GaNbC2 (P63mc) / GGA-PBE / calculated band-gap energy: 0.3 eV
Sc3InN4 (C2/m), +2% biaxial strain in the (001) plane, other dimensions held / LDA / calculated band-gap energy: 0.9 eV
TaNbO5 (P21/m), -1.2% uniaxial strain along [010] / HSE06@PBE / calculated band-gap energy: 4.1 eV
ordered Hf₀.₇₅Ti₀.₂₅N (Imm2, orthorhombic) / rVV10 / calculated band-gap energy: 0.0 eV
AlGaO₆Sc₂ (P-6m2, hexagonal), biaxial ε∥ = -2.4%, (0001) plane / HSE / calculated band-gap energy: 5.1 eV
MgCdSeTe (P3m1) / PBE0@PBE / calculated band-gap energy: 2.3 eV
Ag₂ClF (P4/mmm, tetragonal) / r²SCAN / calculated band-gap energy: 0.8 eV
MgNa₂Sn (P6₃/mmc, hexagonal) / GGA-PBE / calculated band-gap energy: 0.0 eV
C₃N₃Nb₂Zr₄ (P-3m1, trigonal) / GGA-PBEsol / calculated band-gap energy: 0.0 eV
AlAsInSb (Pmm2, orthorhombic) / HSE / calculated band-gap energy: 0.9 eV
Sn7Si (P-43m) / HSE / calculated band-gap energy: 0.0 eV
GePb (P6₃/mmc, hexagonal) / GGA-PBE / calculated band-gap energy: 0.0 eV
C (R-3m, rhombohedral), biaxial ε∥ = +1.6%, (0001) plane / rev-vdW-DF2 / calculated band-gap energy: 0.0 eV [experiment: unstrained C (diamond, Fd-3m): band gap = 5.4 eV (300 K)]
CdFeSe₂ (Cm, monoclinic), +3% [001]/[010] shear strain / GGA-PBEsol / calculated band-gap energy: 0.0 eV
C₃Hf₈N₃ (C2/m, monoclinic) / LAK / calculated band-gap energy: 0.0 eV
HfO₄Si (I-4m2, tetragonal) / GW (G0W0 from PBE) / calculated band-gap energy: 6.1 eV [experiment: HfO4Si (amorphous): band gap = 6.0 eV]
ordered W₀.₇₅Mo₀.₂₅Se₂ (P-6m2, hexagonal) / r2SCAN+rVV10 / calculated band-gap energy: 1.0 eV
Al₃As₂Sb (Imm2, orthorhombic), +2.4% axial strain along [100] at fixed cross-section / GGA-PBEsol / calculated band-gap energy: 1.0 eV
LiOH (P4/nmm), +2% biaxial strain in the (001) plane / HSE06@PBE / calculated band-gap energy: 6.2 eV
F₂OTi (P4/mmm, tetragonal) / HSE / calculated band-gap energy: 3.8 eV [experiment: F2OTi (cubic, Pm-3m): band gap = 2.97 eV (powder, UV-Vis diffuse reflectance)]
α-quartz O₂Si (P3₂21, trigonal), biaxial ε∥ = +1%, (0001) plane / LDA / calculated band-gap energy: 5.7 eV [experiment: unstrained O2Si (quartz, P3121): band gap = 9.0 eV (approximate)]
F₄H₄NSc (I4/mcm, tetragonal), at 2 gigapascals / HSE / calculated band-gap energy: 8.3 eV
ZrSiO4 (I41/amd), -1.5% uniaxial strain along [110] / r²SCAN / calculated band-gap energy: 5.2 eV [experiment: unstrained ZrSiO4 (body-centred tetragonal, I41/amd): band gap = 6.5 eV (approximate)]
ScTaO4 (P21), on the lattice of YTaO4 / HSE / calculated band-gap energy: 4.8 eV